* rhombohedral Cu<sub>3</sub>TeS<sub>3</sub>Cl in R3m, rhombohedral: DFT (PBE) lattice parameter a 7.441 angstrom, c 10.32 angstrom, ρ 4.530 g cm⁻³, mean nearest-neighbour distance 2.331 angstrom, shortest Cu nearest-neighbour distance 2.288 angstrom, largest Cu–ligand distance in the first coordination shell 2.472 angstrom; vs expt.: a = 7.361, c = 10.401 Å (293 K, diffraction)
* B1 In2 N4 Y1 in No. 8, at 6 GPa: DFT (PBEsol) (remark: doubtful) hole effective mass m<sub>h</sub>* harmonically averaged over directions 0.844 m_e
* orthorhombic NiZrSi<sub>2</sub> in Pmn2<sub>1</sub>, orthorhombic, +1.5% biaxial strain in the (100) plane, other dimensions held: DFT (PBE) near-Fermi-level density of states (DOS, window half-width ≈ 0.2 eV) 0.295 states/eV per atom, ΔE vs. the undeformed cell 6.239 meV per atom, mean in-plane normal stress in the tension-positive convention 4.321 GPa
* rhombohedral HfSiC<sub>2</sub> in R3m, rhombohedral, +1.5% biaxial strain in the (0001) plane: DFT (PBE) calculated min. direct gap 1.329 eV
* orthorhombic AgCoRhNb in Pmmm, orthorhombic, +3% biaxial strain in the (001) plane: DFT-LDA near-Fermi-level density of states (DOS, window half-width ≈ 0.2 eV) 0.294 states/eV per atom, average Fermi velocity 3.530 10⁵ m/s
* tetragonal RuZrSr<sub>2</sub>O<sub>6</sub> in I4/m, tetragonal: MACE-MPA-0 (machine-learned potential) (remark: without LO-TO splitting) maximum zone-center phonon frequency (no LO-TO splitting) 720 cm-1
* wurtzite HgTe, on the lattice of CdTe: SevenNet-l3i5 (machine-learned potential) elastic stiffness coefficient c<sub>44</sub> 9.94 GPa, VRH Poisson's ratio 0.363, polycrystalline longitudinal sound velocity 2.601 km s⁻¹, transverse sound velocity v<sub>t</sub> of the polycrystalline aggregate 1.206 km s⁻¹, Debye temperature derived from elastic moduli 122.0 K; vs expt.: unstrained HgTe (F-43m): Poisson's ratio = 0.344 (isotropic average of measured elastic constants), longitudinal speed of sound = 2.76 km/s (298 K); unstrained HgTe (zincblende, F-43m): Debye temperature = 148 K (calorimetric, low-temperature limit)
* hexagonal MoSeTe in P-6m2, hexagonal: rev-vdW-DF2 Voigt–Reuss–Hill shear modulus 33.37 GPa, VRH-averaged elastic modulus E 80.35 GPa, elastic stiffness coefficient c<sub>11</sub> 151.4 GPa, elastic stiffness coefficient c<sub>12</sub> 35.84 GPa, elastic stiffness coefficient c<sub>13</sub> 12.46 GPa
* rhombohedral Zn<sub>3</sub>Mg<sub>2</sub>O<sub>5</sub> in R3m, rhombohedral: SevenNet-l3i5 (machine-learned potential) incompressibility 125 GPa
* tetragonal PbSnSi<sub>2</sub>Ge<sub>4</sub> in I-4, tetragonal, +2% biaxial strain in the (001) plane: GFN1-xTB (tight binding) mean atomic volume 26.5 Å³/atom
* Hf4Co7Ge6 in Im-3m: PBE+rVV10L (remark: doubtful: it includes the strain energy of another functional's geometry) formation energy from the elements -0.62 eV per atom
* Ga4Al2P5As in Cm, +2% biaxial strain in the (001) plane, other dimensions held: RPBE hole effective mass m<sub>h</sub>* harmonically averaged over directions 0.245 m_e, ΔE vs. the undeformed cell 8.885 meV per atom, mean in-plane normal stress in the tension-positive convention 3.145 GPa
* EuCu4Cd2In2 in P63/mmc: PBE+U total magnetic moment per atom 0.80 Bohr magnetons per atom
* CaCr2PAs in P3m1, at 4 GPa: r2SCAN meta-GGA near-Fermi-level density of states (DOS, window half-width ≈ 0.2 eV) 0.664 states/eV per atom, spin polarization P close to the Fermi level -3.47 %, max. atomic spin moment m<sub>s</sub> 3.210 Bohr magnetons
* Ag in Fm-3m: DFT (PBEsol) mean atomic volume 16.6 Å³/atom; vs expt.: volume = 17.06 Å³/atom (diffraction)
* rocksalt LuS: DFT (PBE) mean atomic volume 19.4 Å³/atom; vs expt.: volume = 19.21 Å³/atom (diffraction)
* rhombohedral TaLi<sub>2</sub>AsO<sub>6</sub> in R3, rhombohedral: PET-OMat-S (machine-learned potential) mean atomic volume 9.8 Å³/atom
* monoclinic Nb<sub>3</sub>TaAs<sub>2</sub>P<sub>2</sub> in Cm, monoclinic, -2.4% uniaxial strain along [010], other dimensions held: DFT (PBE) ΔE vs. the undeformed cell 9.448 meV per atom, tension-positive uniaxial stress -7.663 GPa
* rhombohedral Pt<sub>3</sub>CaSrO<sub>8</sub> in R3m, rhombohedral: SevenNet-0 (machine-learned potential) (remark: without LO-TO splitting) maximum zone-center phonon frequency (no LO-TO splitting) 582 cm-1
* orthorhombic AgK<sub>2</sub>F<sub>4</sub> in Cmmm, orthorhombic: r2SCAN+D3(BJ) (remark: doubtful: it relaxed to a cell whose proportions differ from the given one's by over 8%) near-Fermi-level density of states (DOS, window half-width ≈ 0.4 eV) 0.486 states/eV per atom
* Co2FeMg in Fm-3m: revPBE total magnetic moment per atom 1.25 Bohr magnetons per atom
* triclinic ZnHg<sub>3</sub>CdMgTe<sub>6</sub> in P1, triclinic, +2.4% uniaxial strain along [010]: r2SCAN meta-GGA lattice parameter a 7.477 angstrom, unit-cell parameter b 8.095 angstrom, c 7.896 angstrom, ρ 6.349 g cm⁻³, mean nearest-neighbour distance 2.756 angstrom, shortest Mg nearest-neighbour distance 2.782 angstrom
* rhombohedral Cd<sub>2</sub>SeTe in R3m, rhombohedral, -1% biaxial strain in the (0001) plane: r2SCAN+rVV10 wavenumber of the lowest-lying optical phonon at the Brillouin zone centre (negative if imaginary) 27.42 cm-1
* TaTi3Si4 in Pmmm, +1% uniaxial strain along [001]: PW91 near-Fermi-level density of states (DOS, window half-width ≈ 0.2 eV) 0.553 states/eV per atom
* cubic perovskite TiBaO<sub>3</sub>: DFT (PBEsol) incompressibility 179 GPa; vs expt.: bulk modulus = 200 GPa (cubic perovskite)
* trigonal AlGa<sub>2</sub>N<sub>2</sub>As in P3m1, trigonal, +2.4% uniaxial strain along [11-20]: DFT (PBEsol) near-Fermi-level density of states (DOS, window half-width ≈ 0.2 eV) 0.155 states/eV per atom, ΔE vs. the undeformed cell 2.559 meV per atom, tension-positive uniaxial stress 2.262 GPa
* orthorhombic AlGaY<sub>2</sub>N<sub>4</sub> in Imma, orthorhombic, Imma order with 46% unlike pairs: AM05 (remark: doubtful: it includes the strain energy of another functional's geometry) formation energy from the elements -1.05 eV per atom
* tetragonal InAg in P4/mmm, tetragonal, +1% biaxial strain in the (100) plane: PET-OMat-S (machine-learned potential) wavenumber of the lowest-lying optical phonon at the Brillouin zone centre (negative if imaginary) 69.38 cm-1
* hexagonal Tl<sub>3</sub>ClBr<sub>2</sub> in P-6m2, hexagonal, +2.4% biaxial strain in the (0001) plane: rSCAN hole effective mass m<sub>h</sub>* harmonically averaged over directions 0.458 m_e
* Ag3As in Pmm2: DFT (PBEsol) near-Fermi-level density of states (DOS, window half-width ≈ 0.2 eV) 0.290 states/eV per atom
* tetragonal Hf<sub>2</sub>CaSrO<sub>6</sub> in I-42m, tetragonal: DFT (PBEsol) hole effective mass m<sub>h</sub>* harmonically averaged over directions 1.012 m_e
* monoclinic Sn<sub>4</sub>Se<sub>5</sub>S<sub>3</sub> in Cm, monoclinic, -0.5% uniaxial strain along [100]: DFT (PBE) calculated min. direct gap 0.423 eV